Ti$_3$Mn$_2$O$_8$ in C2/m was studied in r2SCAN, where its net spin moment equals 0.00 μ_B/atom.
Within r2SCAN, MoRu6Al5 in Immm is found to have a shear modulus of 123 GPa and an E of 314 GPa.
Within r2SCAN, MgAg3Al in P4/mmm is found to have a K$_0$ of 91 GPa.
RhMn$_2$Ti$_3$(001) in P4/mmm was studied in r2SCAN, where its surface energy σ equals 1.76 J/m2.
Interstitial Mg in V3Ga2C in P4132 was studied in r2SCAN, where its Δμ$_{tot}$ of the cell upon incorporation of a single Mg atom equals 0.00 Bohr magnetons.
Within DD-r2SCANH with spin-orbit coupling, CdCu$_2$SiTeS$_3$ in Cm is found to have a theoretical energy gap of 1.83 eV.
PrTcAl in Imma was studied in r2SCAN, where its average vacancy-set energy equals 1.81 eV.
Within GW (G₀W₀@r2SCAN), In$_6$S$_7$ in P2$_1$/m (start: r²SCAN) is found to have a theoretical energy gap of 0.92 eV. When it is measured, the band gap is 0.64 eV (single crystal, electrical conductivity and Hall coefficient against temperature).
TaS$_5$ in P2$_1$/m was studied in r2SCAN+rVV10, where its volume equals 21.4 Å^3/atom.
Within HSE06+D3, HgGeTe in P3m1 is found to have an enthalpy of formation of 0.02 eV per atom.
Rh$_6$YAs$_4$(20-21) in P-6m2 was studied in RPBE, where its RPBE molecular adsorption energy of H$_2$ equals -0.68 eV.
Ba3SbBO3 in P63/mmc was studied in r2SCAN, where its crystal density equals 4.95 g/cm^3, its formation energy with respect to competing phases equals -49 meV per atom and its atomisation energy per atom equals 5.44 eV per atom.
Within r2SCAN+rVV10, SbTe2Se6 in P-1 is found to have a K$_0$ of 14 GPa.
Zr$_4$C$_3$N in R-3m was studied in r2SCAN+rVV10, where its net spin moment equals 0.00 μ_B/atom.
Within r2SCAN, TaHf$_{15}$C$_8$N$_8$ in P1 is found to have a net spin moment of 0.00 μ_B/atom.
Sr3ZnV12O32 in Cm was studied in HSE06, where its crystal density equals 3.65 g/cm^3 and its formation energy with respect to competing phases equals 19 meV per atom.